Task: estimate the r²SCAN result for Ti$_{2}$VAu (P4$_{2}$/mmc, No. 131).
Answer: lattice constant a 5.004 Å, lattice constant c 4.983 Å, density 9.148 g/cm³, mean distance to the nearest neighbour 2.551 Å and shortest distance from Au to another atom 2.780 Å

Task: estimate the r²SCAN result for Cu3GeO4 (I-42m).
Answer: lattice constant a 4.543 Å, lattice constant c 9.037 Å, density 5.828 g/cm³ and mean distance to the nearest neighbour 1.870 Å

Task: estimate the HSE06+D3 result for C$_{2}$H$_{6}$N$_{10}$O$_{2}$ (P$\bar{1}$, No. 2) (ε$_{biax}$ = +1% in the (001) plane).
Answer: lattice constant a 4.759 Å, lattice constant b 6.084 Å, lattice constant c 6.783 Å, density 1.827 g/cm³, mean distance to the nearest neighbour 1.208 Å and shortest distance from O to its first shell of neighbours 1.303 Å
When C2H6N10O2 (P-1) is measured, a = 4.751, b = 5.91, c = 6.702 Å (single crystal, 298 K, single-crystal X-ray diffraction, on the paper's own axes).

Task: estimate the r²SCAN result for Mo4Pd5Pt3 (C2).
Answer: lattice constant a 9.166 Å, lattice constant b 8.260 Å, lattice constant c 4.812 Å, density 13.87 g/cm³, mean distance to the nearest neighbour 2.722 Å and β of the conventional cell 99.52 °

Task: estimate the r²SCAN result for Ti$_{2}$W$_{3}$Ni (C2, No. 5) (P = 8 GPa).
Answer: lattice constant a 5.178 Å, lattice constant b 7.919 Å, lattice constant c 4.986 Å, density 13.15 g/cm³, mean distance to the nearest neighbour 2.586 Å and shortest distance from Ti to its first shell of neighbours 2.585 Å

Q: What does rev-vdW-DF2 give for rhombohedral graphite (carbon) (-1.2% strain applied along the [1$\bar{1}$00] axis) (remark: doubtful: the cells may differ in a second way, such as a distortion that only some of them made, so their differences needn't come from the stated change)?
A: The lattice constant a is 2.445 Å, the lattice constant c is 9.979 Å, the density is 2.302 g/cm³, the mean distance to the nearest neighbour is 1.410 Å, the shortest distance from C to its first shell of neighbours is 1.410 Å and the longest distance from C to its first shell of neighbours is 1.420 Å.
Measurements on unstrained C (fcc) find a density of 3.515 g/cm³. Measurements on unstrained C (graphite, rhombohedral (β), R-3m) find a = 2.46, c = 10.1 Å.

Q: What does HSE give for KAlTe$_{2}$ (P4$_{2}$/m, No. 84) (ε$_{biax}$ = -1.5% in the (001) plane)?
A: The lattice constant a is 7.793 Å, the lattice constant c is 6.379 Å, the density is 2.755 g/cm³, the mean distance to the nearest neighbour is 2.838 Å, the shortest distance from K to its first shell of neighbours is 3.489 Å and the longest distance from K to its first shell of neighbours is 4.210 Å.

Task: estimate the HSE result for hexagonal strontium nickelate (P6$_{3}$/mmc, No. 194) (+3% strain applied along the [1$\bar{1}$00] axis).
Answer: lattice constant a 5.495 Å, lattice constant c 4.723 Å, density 5.329 g/cm³, mean distance to the nearest neighbour 2.013 Å, shortest distance from Sr to its first shell of neighbours 2.674 Å and longest distance from Sr to its first shell of neighbours 2.963 Å
Experiment gives unstrained SrNiO3 (P63/mmc) a = 5.354, c = 4.856 Å (powder X-ray diffraction).

Q: What does r²SCAN give for MgGa$_{6}$Al (P4/mmm, No. 123) (P = 10 GPa) (remark: doubtful: the k-mesh, or the interpolation on it, may be too coarse)?
A: The lattice constant a is 3.878 Å, the lattice constant c is 8.223 Å, the mean distance to the nearest neighbour is 2.742 Å, the shortest distance from Mg to its first shell of neighbours is 2.742 Å and the longest distance from Mg to its first shell of neighbours is 2.837 Å.

Task: estimate the HSE result for CaCdOS (P63mc) (+0.5% uniaxial strain along [0001]).
Answer: lattice constant a 3.845 Å, lattice constant c 12.37 Å, density 4.206 g/cm³, mean distance to the nearest neighbour 2.287 Å, shortest distance from Ca to its first shell of neighbours 2.340 Å and longest distance from Ca to its first shell of neighbours 2.340 Å

Q: What does r²SCAN give for NaCuMnSe$_{2}$ (Cm, No. 8) (ε$_{biax}$ = +1.6% in the (001) plane)?
A: The lattice constant a is 7.198 Å, the lattice constant b is 4.158 Å, the lattice constant c is 7.063 Å, the density is 4.705 g/cm³, the mean distance to the nearest neighbour is 2.590 Å and the shortest distance from Cu to its first shell of neighbours is 2.519 Å.

Task: estimate the r²SCAN result for Y2Ru2O7 (Fd-3m).
Answer: lattice constant a 10.16 Å, density 6.226 g/cm³, mean distance to the nearest neighbour 2.057 Å, shortest distance from Y to its first shell of neighbours 2.200 Å and longest distance from Y to its first shell of neighbours 2.443 Å
Experiment gives Y2Ru2O7 (Fd-3m) a = 10.143 Å (pyrochlore, neutron powder diffraction).